## Ni2HfGe2 in I4/mmm
DFT (PBEsol) results
formation energy: -0.5 eV per atom

## CdAg3 in P63/mmc, +1.5% biaxial strain in the (0001) plane
TPSS results
density of states within about 0.2 eV of the Fermi level: 0.265 states/eV per atom

## LuAgS2 in I41md, at 1.5 GPa
mBEEF results
calculated smallest direct gap: 2.795 eV

## ScTi2CrO6 in R3
SevenNet-0 (machine-learned potential) results
lowest optical phonon at the zone centre (negative if imaginary): -42.76 cm⁻¹

## LaF2I in R-3m, +3% biaxial strain in the (0001) plane, other dimensions held
r2SCAN+D3(BJ) results
mean distance to the nearest neighbour: 2.648 Å
shortest distance from La to its first shell of neighbours: 2.371 Å
longest distance from La to its first shell of neighbours: 2.733 Å

## half-Heusler TiPtGe in F-43m
DD-RSH-CAM results
calculated band gap: 1.4 eV

## Mg2FeH6 in Fm-3m, +6.75% shear strain between [110] and [001]
BLYP results
remark: without LO-TO splitting
highest zone-center phonon: 1910 cm⁻¹
experiment: unstrained Mg2FeH6 (Fm-3m): highest zone-centre phonon = 1873 cm⁻¹ (Raman and inelastic neutron scattering)

## PtCo2CuRuAl5 in Cm, -1.5% uniaxial strain along [010]
r2SCAN meta-GGA results
volume: 14 Å³ per atom

## SnS2 in P21/c
DFT (PBEsol) results
volume: 28 Å³ per atom

## FeS2I in C2/m
SOGGA results
density of states within about 0.4 eV of the Fermi level: 0.832 states/eV per atom
largest spin moment on one atom: 0.427 μB

## ScPt6Ag in P4/mmm, -0.8% biaxial strain in the (001) plane
DFT (PBEsol) results
volume: 15 Å³ per atom

## Sn3Ge2 in Imm2, -1.5% uniaxial strain along [001]
GFN1-xTB (tight binding) results
energy relative to the unstrained cell: 0.821 meV/atom
uniaxial stress, positive in tension: -0.564 GPa

## HfNbO4 in I-4m2
DFT (PBEsol) results
volume: 13 Å³ per atom

## Rh3Co5 in I-4m2, on the lattice of Rh3Ir5
r2SCAN meta-GGA results
density of states within about 0.2 eV of the Fermi level: 0.748 states/eV per atom
spin polarisation near the Fermi level: -73.43 %
largest spin moment on one atom: 2.251 μB

## Sc3RhNi2Ge3 in Amm2, +4.5% shear strain between [001] and [010]
r2SCAN meta-GGA results
calculated band gap: 0.0 eV

## TaMo2B2 in P4/mbm, +0.8% biaxial strain in the (001) plane
MVS results
density of states within about 0.2 eV of the Fermi level: 0.489 states/eV per atom

## In7P2As4Sb in R3m, at 4 GPa
PET-OMat-S (machine-learned potential) results
volume: 28 Å³ per atom

## LiAgCrO4 in I-4, on the lattice of LiAgMoO4
DFT (PBEsol) results
mean distance to the nearest neighbour: 1.806 Å
mean distance from the Cr site to its 4 nearest neighbours: 1.662 Å

## Mo2RhCo in P4/mmm
OFR2 results
formation energy: -0.1 eV per atom

## Zr2Si5C7 in R3m
r2SCAN meta-GGA results
electron effective mass: 0.34 electron masses

## RbNa5As2 in Immm, -1% biaxial strain in the (010) plane
HSE06 hybrid DFT results
calculated smallest direct gap: 0.338 eV
energy relative to the unstrained cell: 1.001 meV/atom
mean in-plane stress, positive in tension: -0.371 GPa

## Rh2RuAl4 in R3m, +1% biaxial strain in the (0001) plane
HISS results
energy relative to the unstrained cell: 2.729 meV/atom
mean in-plane stress, positive in tension: 2.967 GPa

## MgInSnSb in P4mm, -0.75% uniaxial strain along [001]
r2SCAN meta-GGA results
volume: 26 Å³ per atom

## Sc2PtAl4Ge2 in I4/mmm
OFR2 results
remark: doubtful: it includes the strain energy of another functional's geometry
formation energy: -0.7 eV per atom